{"formula": "Au₂Ag", "sg": "P6₃/mmc", "xc": "PBE+D4", "density of states within about 0.2 eV of the Fermi energy [states/eV per atom]": 0.255}
{"formula": "cubic BaTiO3", "sg": "Pm-3m", "case": "at 1.5 GPa", "xc": "DFT-PBE", "unit cell dimension a [Å]": 4.008, "volumetric mass density [g/cm³]": 6.013, "mean nearest-neighbor separation [Å]": 2.170, "min. Ba–1NN distance [Å]": 2.834, "maximum first-shell bond length around barium [Å]": 2.834, "ΔV/V [%]": -0.901, "lab value": "BaTiO3 (Pm-3m) at ambient pressure: a = 4.007 Å (diffraction); BaTiO3 (cubic, Pm-3m) at ambient pressure: density 6.02 g/cm³"}
{"formula": "ScLuAl₂O₆", "sg": "P3̄m1", "xc": "SevenNet-l3i5 (machine-learned potential)", "bulk modulus B0 [GPa]": 187}
{"formula": "YNb₃C₃", "sg": "P6̄m2", "case": "biaxial ε∥ = +1.5%, (0001) plane", "xc": "DFT-PBE", "ε⊥ (normal to the (0001) plane) [%]": -2.165}